DFT results

| Crystal | Space group | System | experiment | Theory | Remark | Atomic volume [Å³ per atom] |
|---|---|---|---|---|---|---|
| anatase HfO$_{2}$ | - | ε$_{biax}$ = -0.5% in the (001) plane | unstrained HfO2 (P21/c): volume = 11.53 Å³/atom (diffraction) | r2SCAN | - | 13.8 |
| NaBaIn3P4 | P-43m | - | - | RPBE+D3 | - | 29.8 |
| lead mercury telluride PbHgTe$_{2}$ | R3m | ε$_{biax}$ = +3.6% in the (0001) plane | - | MACE-MPA-0+D3(BJ) (machine-learned potential) | - | 37.7 |
| sodium cobalt manganese oxide Na$_{2}$CoMnO$_{4}$ | I-4m2 | - | - | PBEsol | - | 9.7 |
| Au$_{2}$Ni$_{2}$In intermetallic | P3m1 | - | - | PET-OMat-S (machine-learned potential) | - | 16.3 |
| rubidium cobalt tantalum oxide RbCoTa$_{2}$O$_{7}$ | Pmma | - | - | PBE+U | - | 16.3 |
| FeBiGaO4 | Imma | - | - | PBE+U | - | 13.4 |
| tin silicide SnSi$_{7}$ | P3m1 | uniaxial strain ∥ [0001]: +2.4% | - | GFN1-xTB (tight binding) | - | 23.3 |
| Li2RhScO4 | P-3m1 | - | - | PBEsol | - | 12.0 |
| TiPtS$_{2}$Se$_{2}$ | P-3m1 | ε$_{biax}$ = +3% in the (0001) plane | - | GFN1-xTB (tight binding) | doubtful: it relaxed to a cell whose proportions differ from the given one's by over 8% | 18.4 |
| Li$_{4}$ZrTiSi$_{2}$O$_{10}$ | P4mm | ε$_{biax}$ = -2.4% in the (001) plane | - | PBEsol | - | 10.3 |
| PtNi3Ge4 | Pmc21 | +3% uniaxial strain along [100] | - | LDA | - | 13.7 |
| calcite-type CrBO$_{3}$ | - | - | volume = 8.59 Å³/atom (diffraction) | MACE-MPA-0 (machine-learned potential) | - | 9.0 |
| AgCuPt intermetallic | P3m1 | - | - | PET-OMat-S (machine-learned potential) | - | 15.0 |
| Ni4SiGe3 | R3 | - | - | MACE-MPA-0 (machine-learned potential) | - | 12.5 |
| Ga2AlAs2Sb | Imm2 | - | - | PET-MAD-S 1.6 (machine-learned potential) | - | 24.9 |
| Ga$_{2}$O$_{2}$Se | I4/mmm | - | - | AM05 | - | 13.5 |
| NiWO4 | P2/c | -1.5% biaxial strain in the (001) plane | unstrained NiWO4 (P2/c): volume = 10.65 Å³/atom (diffraction) | PBE | - | 10.7 |
| cubic Mo$_{4}$GaSe$_{8}$ | - | ε$_{biax}$ = -2.4% in the (110) plane | unstrained Mo4GaSe8 (F-43m): volume = 20.20 Å³/atom (100 K, diffraction) | MACE-MPA-0 (machine-learned potential) | - | 20.4 |
| K2NiF4 | I4/mmm | - | volume = 15.06 Å³/atom (diffraction) | r2SCAN | - | 14.9 |
| Fe$_{7}$Ru intermetallic | P-6m2 | at 4 GPa | - | rev-vdW-DF2 | doubtful | 10.4 |
| HfSiO4 | P4/mmm | - | HfSiO4 (I41/amd): volume = 10.73 Å³/atom (diffraction) | r2SCAN | - | 9.3 |
| hafnium nitride HfN | P6$_{3}$/mmc | - | HfN (Fm-3m): volume = 11.53 Å³/atom (diffraction) | PBE | - | 11.7 |
| indium aluminum arsenide In$_{4}$AlAs$_{5}$ | R3m | - | - | PBEsol | - | 27.8 |
| lead bismuth telluride PbBi$_{2}$Te$_{4}$ | I-4m2 | at 6 GPa | - | LDA | - | 30.8 |
| hexagonal FeGe | P6/mmm | - | FeGe (P213): volume = 12.89 Å³/atom (diffraction) | SevenNet-l3i5 (machine-learned potential) | - | 14.4 |
| CdZnSSe | P3m1 | - | - | Stillinger-Weber (force field) | - | 23.6 |
| lutetium gallium oxide LuGaO$_{3}$ | P3m1 | ε$_{biax}$ = -2.4% in the (0001) plane | - | RPBE+D3 | - | 12.8 |
| lithium tantalum oxide LiTaO$_{3}$ | P4/mbm | - | LiTaO3 (R3c): volume = 10.57 Å³/atom (293 K, diffraction) | PBEsol | - | 11.2 |
| CuAlCl4 | P2/m | - | CuAlCl4 (Pna21): volume = 25.06 Å³/atom (293 K, diffraction) | PBE+D3(BJ) | - | 20.8 |
| magnesium zinc selenide MgZnSe$_{2}$ | Fd-3m | - | - | PBEsol | - | 19.3 |
| ZnSnN2 | Pca21 | - | - | PET-OMat-S (machine-learned potential) | - | 14.1 |